DFT results

Compound, Space group, System, Theory, Remark, Result, measured
Li2CrO3, Cc, -, HSEsol, -, largest atomic spin magnetic moment 1.734 μB, -
Pd, Fm-3m, -, LDA, -, DOS within ~0.2 eV of EF 2.061 states/eV per atom; Fermi velocity averaged over the Fermi surface 3.034 10⁵ m/s; arithmetic mean of the Voigt and Reuss shear moduli 59.53 GPa; Young's modulus (Voigt–Reuss–Hill average) 164.7 GPa; second-order elastic constant C11 275.4 GPa; second-order elastic constant C12 213.9 GPa, "shear modulus 44.1 GPa (polycrystal, 293 K), Young's modulus 112 GPa, C11 234.1 GPa (fcc, 0 K), C12 173 GPa (fcc)"
monoclinic SnGe2SiO8, P2/m, -, GW (G0W0 from PBEsol), -, calculated minimum vertical band gap 3.775 eV, -
bismuthinite (Bi2S3), Pnma, (001)-plane biaxial strain: -2.4%, HSE, -, calculated bandgap energy 1.93 eV, unstrained Bi2S3 (Pnma): band gap 1.3 eV (direct)
trigonal WSSe, P3m1, -, PBE+D3(BJ), -, mean atomic volume 18.6 Å^3/atom, -
Ag2CuSn, P3m1, -, LDA, doubtful, DOS within ~0.4 eV of EF 0.320 states/eV per atom, -
tetragonal Cu2MnGaSe4, I-4, -, MACE-MPA-0 (machine-learned potential), -, mean atomic volume 22.8 Å^3/atom, -
KLaTi2O6, Fm-3m, -, GGA-PBE, -, Debye temperature from elastic wave velocities 653.5 K, -
monoclinic Ti4VCrC4, C2/m, -, LDA, -, mean atomic volume 10.6 Å^3/atom, -
triclinic CuNiRh2F12, P-1, -, HSEsol, -, largest atomic spin magnetic moment 1.759 μB, -
trigonal CSi3, P3m1, -, GGA-PBE, without LO-TO splitting, highest-frequency Γ mode without LO–TO splitting 696 cm-1, -
BaSrTi2O6, Imm2, -1.5% biaxial strain in the (001) plane, MACE-MPA-0 (machine-learned potential), -, mean atomic volume 12.6 Å^3/atom, -
orthorhombic HfWSi4, Cmmm, -, r2SCAN+rVV10, -, DOS within ~0.2 eV of EF 0.301 states/eV per atom, -
monoclinic CrFe4, C2/m, uniaxially strained by +2.4% along [001], MACE-MPA-0 (machine-learned potential), -, strain energy 5.935 meV per atom; uniaxial normal stress (compression negative) 6.615 GPa, -
hexagonal MoP, -, uniaxially strained by -2% along [11-20], MACE-MPA-0 (machine-learned potential), -, strain energy 6.176 meV per atom; uniaxial normal stress (compression negative) -6.911 GPa, -
rhombohedral Ag2Cu3NiSn2, R3m, at a pressure of 1.5 GPa, AM05, -, DOS within ~0.2 eV of EF 0.343 states/eV per atom, -
Cd4ZnO5, R-3m, -, GGA-PBE, doubtful, DOS within ~0.2 eV of EF 0.027 states/eV per atom, -
vacancy-ordered double perovskite Cs2SnCl6, Fm-3m, -, r²SCAN, -, polycrystalline Poisson's ratio ν (Hill average) 0.266; polycrystalline longitudinal elastic wave velocity vl 2.433 km/s; transverse acoustic velocity vT in polycrystalline form 1.373 km/s; Debye temperature from elastic wave velocities 143.2 K, -
tetragonal Ge3In2O6, I4/mmm, -, GGA-PBEsol, -, average electron effective mass 0.52 mₑ, -
tetragonal Ti2Ru4RhAl3, P4mm, (110)-plane biaxial strain: -2.25%, LDA, -, calculated bandgap energy 0.00 eV, -
wurtzite CdS, P63mc, -, SevenNet-0+D3(BJ) (machine-learned potential), -, B0 59 GPa, bulk modulus 59 GPa
monoclinic Sn4S2SeTe, C2/m, (100)-plane biaxial strain: +0.5%, optB88-vdW, -, strain energy 0.294 meV per atom; mean in-plane stress (negative in compression) 0.356 GPa, -
rock-salt TiN, -, -, LDA, -, mean atomic volume 9.1 Å^3/atom, volume 9.51 Å³/atom (diffraction)
orthorhombic BaCaHf2O6, Pmm2, cell parameters taken from BaCaTi2O6, r2SCAN+rVV10, -, calculated minimum vertical band gap 5.272 eV, -